First-principles data

- orthorhombic Al₂PAs (space group Pca2₁), (100) facet, slab thickness = 10.2 Å: mTASK ionization potential 5.86 eV
- Ge2Si5C (space group P3m1), Ga substituting for Si (site 3 of 5), 5% Ga: r2SCAN meta-GGA lattice constant a 3.706 Å, lattice constant c 12.36 Å, mean distance from the doped site to its 4 nearest neighbours 2.371 Å, change in volume per atom 0.129 %
- orthorhombic VFe₂Pd₆ (space group Fmmm), (010) facet, slab thickness = 11.2 Å: MS0 (remark: doubtful: it includes the strain energy of another functional's geometry) surface energy 1.39 J/m2
- monoclinic Mg₂CdSe₃ (space group Cc), (010) facet, slab thickness = 19.0 Å: N12-SX calculated smallest direct gap 3.132 eV
- orthorhombic YAlO₃ (space group Pnma), point defect Ti_Al, 1 out of 8: r2SCAN meta-GGA net spin moment of the cell 1 μB, largest spin moment on one atom 0.692 μB
- wolframite-type NiMoO4 (space group P2/c), (001) surface, 9.7 Å film: HSE06 hybrid DFT (remark: not the ground state) electron affinity 5.05 eV
- orthorhombic VCr₅ (space group Cmmm), (010) facet, slab thickness = 18.0 Å: HSE06 hybrid DFT (remark: doubtful: it includes the strain energy of another functional's geometry) surface energy 3.77 J/m2
- B2 RuSi, point defect Nb_Si, 1 out of 16: r2SCAN meta-GGA lattice constant a 2.932 Å, mean distance from the doped site to its 8 nearest neighbours 2.591 Å, change in volume per atom 1.920 %
- trigonal Ba₅V₅O₁₄ (space group P3̄m1): OFR2 density of states within about 0.4 eV of the Fermi level 0.299 states/eV per atom, spin polarisation near the Fermi level 79.28 %, largest spin moment on one atom 1.945 μB
- monoclinic Ba₂PdPH (space group P2₁/m): HSE06 hybrid DFT volume 25.6 Å³/atom
- ZrTiSe2Te2 (space group P2/m), sheet, 3 layers: DFT-LDA work function 5.31 eV
- monoclinic NiAgCuAl₄ (space group Pm): DFT (PBEsol) volume 14.2 Å³/atom
- Y2Cu3GaGe4 (space group C222), Ag substituting for Cu (4-fold site), 1 in 9: DFT (PBEsol) substitution energy 0.28 eV
- ZnMoO4 (space group C2/m), F substituting for O (site 3 of 5), 1 in 16: DFT (PBEsol) substitution energy 0.53 eV
- triclinic Au₃Cu₇ (space group P1̄), neutral point defect V_Cu (site 4 of 4), 30-atom supercell, Cu-rich conditions: r2SCAN+SOC (remark: doubtful: it includes the strain energy of another functional's geometry) formation energy 0.75 eV
- monoclinic Co₃Ni₂O₈ (space group C2/m), (100) facet, slab thickness = 8.9 Å: DFT (PBEsol) calculated band gap 0.00 eV
- M-type LuTaO4 (space group C2/c), Cr substituting for Lu, 1 in 4: r2SCAN+rVV10 substitution energy 5.63 eV
- orthorhombic In₃GaP₂Sb₂ (space group Amm2): r2SCAN meta-GGA elastic Debye temperature 256.7 K
- rhombohedral Pt₃Sn₄ (space group R3̄m), point defect Pb_Sn (7-fold site), 25% Pb-doped: optB88-vdW density of states within about 0.4 eV of the Fermi level 0.358 states/eV per atom
- tetragonal Ti₃Zn₂Ga (space group P4/mmm), (110) facet, slab thickness = 4.0 Å: HISS+SOC (remark: doubtful: it includes the strain energy of another functional's geometry) surface energy 1.81 J/m2
- orthorhombic Si₄GeSn₃ (space group Amm2), neutral point defect V_Ge, 32-atom supercell, elemental reference states: PET-OMat-S (machine-learned potential) formation energy 1.70 eV
- triclinic HfAt₄ (space group P1̄), point defect Zr_Hf, 1 out of 6: HSE06+D3(BJ) (remark: doubtful: it includes the strain energy of another functional's geometry) substitution energy -0.15 eV
- AuGa (space group Pnma), (110) surface, 9.3 Å film: PET-MAD-S 1.6 (machine-learned potential) surface energy 0.80 J/m2
- orthorhombic GeS₂ (space group Fdd2), (100) facet, slab thickness = 9.2 Å: WC calculated band gap 1.65 eV [expt.: bulk GeS2 (phase not stated): band gap = 3.4 eV]
- tetragonal TiVW (space group P4/nmm), (100) facet, slab thickness = 10.8 Å: HSE06 hybrid DFT calculated band gap 0.00 eV
- tetragonal Sr₂Rh₃PtGa₄ (space group P4̄m2), neutral point defect V_Rh (5-fold site), 30-atom supercell, elemental reference states: rev-vdW-DF2 (remark: doubtful: it includes the strain energy of another functional's geometry) formation energy 1.27 eV
- cotunnite (PbCl₂) (space group Pnma): r2SCAN meta-GGA lattice constant a 7.671 Å, lattice constant b 4.552 Å, lattice constant c 9.176 Å [expt.: a = 7.608, b = 4.525, c = 9.03 Å (on the paper's own axes)]
- V4Rh (space group C2/m), (010) surface, 8.3 Å film: r2SCAN+SOC work function 4.55 eV
- monoclinic Pb₈S₅SeTe₂ (space group P2/m), neutral point defect Se_Pb (next to 4 S and 2 Te), 32-atom supercell, elemental reference states: vdW-DF (remark: doubtful: it includes the strain energy of another functional's geometry) formation energy 2.42 eV
- Ga5Al7 (space group C2/m), neutral Ga vacancy (next to 10 Al and 2 Ga), 36-atom cell: r2SCAN meta-GGA density of states within about 0.4 eV of the Fermi level 0.380 states/eV per atom
- Mg8Ru4Al3In (space group Imm2): r2SCAN meta-GGA density 4.599 g/cm³, mean distance to the nearest neighbour 2.660 Å, lattice constant a 4.386 Å, lattice constant b 17.08 Å, lattice constant c 7.658 Å, mean distance from In to its 3 nearest neighbours 2.633 Å
- monoclinic Ge₂SnF₈ (space group C2/m): r2SCAN+rVV10 hole mass (harmonic mean over directions) 1.941 m_e